Task: estimate the PET-OMat-S (machine-learned potential) result for a (100) slab of tetragonal CaPd2As2 in I4/mmm (8.6 Å thin film).
Answer: γ_surf 0.66 J m-2

In experiments on Fe (δ, Im-3m), the mean surface energy is 1.91 J/m² (at melting point, in argon, zero creep).
Q: What does MEAM (force field) give for a (001) slab of cubic iron in Fm-3m (6.8 Å thin film)?
A: The γ_surf is 2.35 J m-2.

Task: estimate the DFT (PBEsol) result for millerite (nickel(II) sulfide) in R3m.
Answer: density of states within about 0.2 eV of the Fermi energy 0.465 states/eV per atom

Task: estimate the r2SCAN meta-GGA result for a (11-20) slab of rhombohedral In2PSb in R-3m (8.0 Å thin film).
Answer: density of states within about 0.2 eV of the Fermi energy 0.344 states/eV per atom

Task: estimate the rVV10 result for an isolated sheet of rhombohedral In2SeS in R3m (number of layers: 1).
Answer: theoretical direct gap Eg,dir 1.728 eV

Q: What does PBE0 give for Li-site Mn (site 2 of 3) in tetragonal Li6O2ClBr in P4/mmm (site fraction 1/18)?
A: The theoretical gap between the highest occupied and lowest unoccupied levels is 2.500 eV, the total magnetic moment per cell is 4 μ_B and the highest spin magnetic moment among all atomic sites is 3.316 μ_B.

Q: What does DFT (PBEsol) give for the (11-20) surface of GaAlBi2 in P3m1 (8.9 Å film)?
A: The conduction band minimum below the vacuum level is 3.86 eV.

In experiments on In2O3 (Ia-3), the ionisation energy is 8.15 eV.
Q: What does r2SCAN meta-GGA give for a (0001) slab of corundum-type indium oxide (7.3 Å thin film)?
A: The IP is 6.73 eV.

Task: estimate the DFT (PBEsol) result for a (11-20) slab of rhombohedral CdZnO2 in R3m (6.7 Å thin film).
Answer: conduction band minimum below the vacuum level 4.90 eV

In experiments on bulk Cs2O (R-3m), the smallest direct gap is 2.2 eV (powder, 4.2 K, optical absorption).
Task: estimate the DFT (PBE) result for the (11-20) surface of Cs2O in R-3m (10.7 Å film).
Answer: theoretical direct gap Eg,dir 0.563 eV

Q: What does DFT (PBEsol) give for hexagonal MnFeSb in P-62m?
A: The formation energy from the elements is 0.16 eV per atom.

Q: What does DFT (PBEsol) give for a neutral S interstitial in cubic cobalt antimony sulfide in P213 (24-atom supercell, elemental reference states) (remark: doubtful: it includes the strain energy of another functional's geometry)?
A: The E_form is 2.53 eV.

Q: What does r2SCAN meta-GGA give for monoclinic Ta3Nb4VC6N2 in Cm?
A: The formation energy from the elements is -0.52 eV per atom.

Q: What does DFT (PBE) give for a (11-20) slab of rhombohedral Zr2CN in R-3m (9.8 Å thin film)?
A: The work function is 2.73 eV.

Task: estimate the DFT (PBEsol) result for a (110) slab of tetragonal Sc3InAlN5 in I4mm (6.7 Å thin film).
Answer: conduction band minimum below the vacuum level 2.94 eV

Q: What does DFT (PBE) give for a (10-10) slab of Zr2AlN MAX phase (11.3 Å thin film)?
A: The density of states within about 0.2 eV of the Fermi energy is 0.663 states/eV per atom.

Task: estimate the DFT-LDA result for a (010) slab of monoclinic SiGe2N4 in P21/m (7.6 Å thin film) (remark: doubtful: it includes the strain energy of another functional's geometry).
Answer: γ_surf 2.56 J m-2

Q: What does PET-OMAD-S (machine-learned potential) give for an isolated sheet of Bi2Sb4Te9?
A: The formation energy from the elements is -0.13 eV per atom.

Q: What does DFT (PBE) give for a (11-20) slab of hexagonal TaMoCN in P-6m2 (10.8 Å thin film)?
A: The density of states within about 0.2 eV of the Fermi energy is 0.455 states/eV per atom.

Measurements on WN (phase not stated) find a work function of 5 eV (capacitor top electrode material).
Q: What does DFT (PBE) give for a (11-20) slab of delta-tungsten mononitride (14.3 Å thin film)?
A: The work function is 4.49 eV.

Task: estimate the DFT (PBE) result for Zr2Pt2Si3Ge in Pmm2 (remark: doubtful: it includes the strain energy of another functional's geometry).
Answer: ZrPtSi2–ZrPtGe2 mixing energy (Pmma endmembers as reference) -1.738 meV atom⁻¹

Q: What does DFT (PBE) give for an isolated sheet of Bi2InSbTe6 (remark: doubtful)?
A: The conduction band minimum below the vacuum level is 4.56 eV.

Q: What does optB88-vdW give for the (11-20) surface of Nb2CN in P-6m2 (4.5 Å film)?
A: The density of states within about 0.2 eV of the Fermi energy is 0.737 states/eV per atom.

Task: estimate the SevenNet-l3i5 (machine-learned potential) result for a (100) slab of monoclinic Zr2Ti3N5 in C2/m (18.0 Å thin film).
Answer: γ_surf 2.40 J m-2

Task: estimate the PET-OMat-S (machine-learned potential) result for the (11-20) surface of Mg5S3Se2 in R3m (8.2 Å film).
Answer: γ_surf 0.47 J m-2

Q: What does DFT (PBE) give for a (11-20) slab of hexagonal HfMoN2 in P-6m2 (5.9 Å thin film)?
A: The density of states within about 0.2 eV of the Fermi energy is 0.606 states/eV per atom.

Q: What does HSEsol give for a (11-20) slab of rhombohedral In2Ga2AlAs5 in R3m (4.2 Å thin film)?
A: The IP is 5.75 eV.

Task: estimate the DFT (PBEsol) result for monoclinic Mg4Se3Te in Cm.
Answer: formation energy from the elements -1.10 eV per atom

Q: What does PBE+D3(BJ) give for an isolated sheet of monoclinic Cr2MoS6 in C2/m (2 monolayers)?
A: The work function is 5.64 eV.

Task: estimate the r2SCAN meta-GGA result for tetragonal Zn2TeS in P-4m2.
Answer: low-frequency dielectric constant 10.0

Task: estimate the DFT (PBEsol) result for a (100) slab of monoclinic Sc2In2AlN5 in C2/m (18.3 Å thin film).
Answer: γ_surf 2.65 J m-2

Task: estimate the DFT (PBE) result for tetragonal Mo3B2 in P4/mbm.
Answer: density of states within about 0.2 eV of the Fermi energy 0.542 states/eV per atom